Simulation summary

MACE-MPA-0 (machine-learned potential) predicts that Sr2Ge3Al (P-6m2, no. 187) has a volume of 26 Å³ per atom.
LDA gives MgCaS2 (Cmcm, no. 63) a volume of 21 Å³ per atom.
GGA-PBEsol gives ZnGa2SnN4 (I-4) a volume of 12 Å³ per atom.
PET-OMat-S (machine-learned potential) gives Cu2Ge3O8 (C2/m, no. 12) (remark: not the ground state) a volume of 11 Å³ per atom.
r²SCAN predicts that LiNaTeO4 (I-4, no. 82) (+1.6% [110] uniaxial strain) has a volume of 16 Å³ per atom.
vdW-DF-C09 predicts that AuBaGe3 (I4mm, no. 107) has a volume of 23 Å³ per atom.
r²SCAN predicts that CaRu2C2 (Fddd) has a volume of 13 Å³ per atom.
PET-OMat-S+D3(BJ) (machine-learned potential) gives B-Ta2O5 (C2/c, no. 15) a volume of 12 Å³ per atom. Experiment gives Ta2O5 (Pmmm) a volume of 12.73 Å³/atom (diffraction).
optB86b-vdW predicts that KBiSSe (R3m) has a volume of 29 Å³ per atom.
r2SCAN+rVV10 predicts that Ag2CuLu3O6 (C2/m, no. 12) has a volume of 15 Å³ per atom.
r²SCAN predicts that Ga3SbTe2 (P-3m1, no. 164) has a volume of 25 Å³ per atom.
GGA-PBEsol predicts that Y2Se3 (Fddd, no. 70) has a volume of 28 Å³ per atom.